Computed values

LaY₃Te₄F₄ (P2/m, No. 10) was studied in PBEsol, where its theoretical band gap equals 0.28 eV.
Within HSE06, InGa₂PAs₂ (I4̄m2, No. 119) is found to have a theoretical band gap of 1.18 eV.
Within PBEsol, In₂Ga₄AlAsSb₆ (Cm, No. 8) is found to have a theoretical band gap of 0.00 eV.
ScInAl₂N₄ (R3̄m, No. 166) (at a pressure of 5 GPa) was studied in HSE06, where its theoretical band gap equals 2.69 eV.
As measured, unstrained PtNiSi (P-62m) has a band gap of 0 eV (metallic, no gap). PtNiSi (P3m1, No. 156) (uniaxial strain ε = +1.2% along [11̄00]) was studied in HSEsol, where its theoretical band gap equals 0.00 eV.
Ag2InGaSe2Te2 (C2) (+3% biaxial strain in the (001) plane) was studied in HSE06, where its theoretical band gap equals 0.95 eV.
Within PBEsol, beta-CoGa (uniaxial strain ε = +1% along [001]) is found to have a theoretical band gap of 0.00 eV.
Within HSE06, ZnHg3Se4 (Cm) is found to have a theoretical band gap of 0.35 eV.
NiTiAl₂ (P3m1, No. 156) was studied in rSCAN, where its theoretical band gap equals 0.00 eV.
Sr₃PdAs₄ (Immm, No. 71) ((001) in-plane biaxial strain of +1.2%) was studied in r²SCAN, where its theoretical band gap equals 0.00 eV.
Hf₃Rh₆Zn₂Ga (Immm, No. 71) (at a pressure of 15 GPa) was studied in optB88-vdW, where its theoretical band gap equals 0.00 eV.
AgSn₂ (Fm3̄m, No. 225) (+1.6% equibiaxial strain in (111), other strain components zero) was studied in MS-B86bl, where its theoretical band gap equals 0.00 eV.